- orthorhombic Ni$_4$B$_3$, -3% biaxial strain in the (001) plane: DFT-r2SCAN lattice constant a 11.49 Å, lattice constant b 2.890 Å, lattice constant c 6.722 Å, density 7.952 g/cm³, mean distance to the nearest neighbour 1.965 Å, shortest distance from Ni to its first shell of neighbours 1.957 Å; vs observed: Ni4B3 (Pnma): a = 11.954, b = 2.982, c = 6.568 Å (diffraction, on the paper's own axes); unstrained Ni4B3 (o-Ni4B3, orthorhombic, Pnma): density = 7.55 g/cm³
- ordered Sc$_{0.4}$In$_{0.2}$Al$_{0.4}$N (#166): DFT-PBE lattice constant a 3.104 Å, lattice constant c 38.10 Å, density 5.151 g/cm³, mean distance to the nearest neighbour 2.166 Å, shortest distance from Sc to its first shell of neighbours 2.227 Å, longest distance from Sc to its first shell of neighbours 2.228 Å